DFT results

crystal	space group	functional	result	experiment
W2Si	P42/mnm, tetragonal	r²SCAN	volume per atom 14.5 Å³ per atom	-
NiTa2O6	P42/mnm	r²SCAN	volume per atom 11.3 Å³ per atom	volume 11.33 Å³/atom (diffraction)
La5BaTe6	P4/nmm, tetragonal	r2SCAN+rVV10	bulk modulus B0 54 GPa	-
Hg2SO3F4(100)	P21/c, monoclinic	r2SCAN+rVV10	electron affinity at the semilocal level 6.48 eV; E_vac − E_VBM (semilocal DFT) 8.36 eV	-